[PBEsol+SOC] La₆In₂Sb, slab model of the (101̄0) surface, thickness t ≈ 8 Å (ordered-cell indices), Al substitution at the outermost In sites: work function = 3.1 eV
[r2SCAN meta-GGA] rhombohedral Nb₂CuAl₃ [R3̄m, #166], Si_{Al} center, 1 in every 12 substituted (remark: doubtful): substitution energy = 0.1 eV
[r2SCAN+rVV10] monoclinic NbWTe₄ [Cm, #8]: formation energy = -0.3 eV per atom
[SevenNet-0 (machine-learned potential)] tetragonal Ba₂Ca₂P₂O [I4/mmm, #139]: volume = 26 Å³ per atom
[GGA-PBEsol] Mg3Ag3Zn2 [Immm], (100) surface, 8.3 Å film: surface energy = 1.1 J/m²
[DFT-LDA] monoclinic CaH₂PbO₂Br₂ [Cm, #8]: mean electron effective mass = 0.52 electron masses
[rev-vdW-DF2] beta-InSe [P6₃/mmc, #194], W_{In} center, 1 in every 16 substituted (remark: doubtful: the moment doesn't fit the electron count, so bands are partly filled on this k-mesh): net spin moment of the cell = 0.556 μB, largest spin moment on one atom = 0.361 μB
[GGA-PBEsol] trigonal La₃P₂S [P3̄m1, #164], (112̄0) facet, 4.2 Å thin film: surface energy = 1.1 J/m²
[r2SCAN+rVV10] CoO₈Cl₂, nanosheet: largest spin moment on one atom = 2.659 μB
[GGA-PBEsol] Cd2SnPbP4 [I-4]: volume = 26 Å³ per atom
[HISS] tetragonal MgLa₅Sc₂ [I4mm, #107] (remark: doubtful: it relaxed to a cell whose proportions differ from the given one's by over 8%): density of states within about 0.4 eV of the Fermi level = 0.931 states/eV per atom
[GGA-PBEsol] inverse Heusler Mn₂CoSb, (110) facet, 8.3 Å thin film (remark: doubtful): density of states within about 0.2 eV of the Fermi level = 0.826 states/eV per atom, spin polarisation near the Fermi level = -5.39 %, largest spin moment on one atom = 3.465 μB
[r2SCAN meta-GGA] rhombohedral PtAuBi₂ [R3̄m, #166], neutral V_{Au} center, 28 atoms per supercell, pure elements as reference: formation energy = -0.1 eV
[HSE06 hybrid DFT] orthorhombic RuRh₃Al₄ [Pmmm, #47], neutral Ru_{Rh} center (site 1 of 2), 32 atoms per supercell, pure elements as reference (remark: doubtful: it includes the strain energy of another functional's geometry): formation energy = 0.8 eV
[r2SCAN meta-GGA] trigonal La₉In₃O₂ [P3̄m1, #164], neutral V_{O} center, cell size N_atoms = 28: density of states within about 0.4 eV of the Fermi level = 0.980 states/eV per atom
[r2SCAN meta-GGA] Ni11AsSi4 [Amm2], close pair: shortest distance between the two As atoms = 2.946 Å
[DSH] α-Si₃N₄ [P31c, #159], Te_{Si} center (site 2 of 2), 1 in every 12 substituted: calculated widest gap near the Fermi level = 4.013 eV, calculated gap between filled and empty levels = 4.013 eV [observed: undoped Si3N4 (P31c): optical gap = 5.6 eV (powder, diffuse reflectance edge)]
[GGA-PBEsol] tetragonal TiPd₄ [I4/m, #87], (001) facet, 7.7 Å thin film: surface energy = 1.9 J/m²
[r2SCAN meta-GGA] monoclinic Ag₂SiSe₃ [P2₁/c, #14]: lattice constant a = 6.861 Å, lattice constant b = 6.968 Å, lattice constant c = 13.84 Å, β of the conventional cell = 117.8 °
[DFT-LDA] orthorhombic TiSi [Cmmm, #65], (010) facet, 8.3 Å thin film: density of states within about 0.2 eV of the Fermi level = 0.882 states/eV per atom
[HSE06 hybrid DFT] rhombohedral Ba₃SrAs [R3̄m, #166], Rb_{Ba} center, 1 in every 21 substituted (remark: doubtful: it includes the strain energy of another functional's geometry): substitution energy = 0.9 eV
[GGA-PBEsol] Nb2RuTe4 [C2/m], (110) surface, 10.6 Å film: surface energy = 0.9 J/m²
[HSE12] orthorhombic WPd₄Au [Pmmm, #47], (110) facet, 9.1 Å thin film: calculated band gap = 0.0 eV
[HSE12] Ga2Al5As4Sb3 [R3m], neutral Sb vacancy (site 3 of 3), 42-atom cell: calculated widest gap near the Fermi level = 0.235 eV, calculated gap between filled and empty levels = 0.000 eV, largest spin moment on one atom = 0.104 μB
[r2SCAN meta-GGA] AgBiSnS4 [Imma], Sb substituting for Sn, 1 in 4: substitution energy = 1.0 eV
[PET-OMAD-S (machine-learned potential)] NaCl-type YSe, (001) facet, 14.2 Å thin film: surface energy = 0.5 J/m²
[HSE06 hybrid DFT] tetragonal SrNiGa₃ [I4mm, #107], (100) facet, 6.4 Å thin film: work function = 3.6 eV
[r2SCAN meta-GGA] ZnGa2SSe3 [P1], Hg substituting for Zn, 1 in 5: calculated widest gap near the Fermi level = 2.022 eV, calculated gap between filled and empty levels = 2.022 eV
[PET-OMat-S (machine-learned potential)] Ca2Pt3PdSi4 [C222], Ge substituting for Si (site 2 of 3), 1 in 12: substitution energy = 0.4 eV
[HSE06 hybrid DFT] monoclinic In₂Al₃PAs₄ [Cm, #8], (010) facet, 6.1 Å thin film: mean distance to the nearest neighbour = 2.450 Å, distance between the film's outermost nuclei = 4.742 Å, shortest distance between two atoms = 2.322 Å
[SevenNet-l3i5 (machine-learned potential)] Y2In4O9 [Cm]: transverse speed of sound in a polycrystal = 2.235 km/s, elastic Debye temperature = 317.7 K
[r2SCAN+D3(BJ)] orthorhombic Ti₅VRh₆ [Immm, #71], (001) facet, 6.0 Å thin film: density of states within about 0.2 eV of the Fermi level = 0.836 states/eV per atom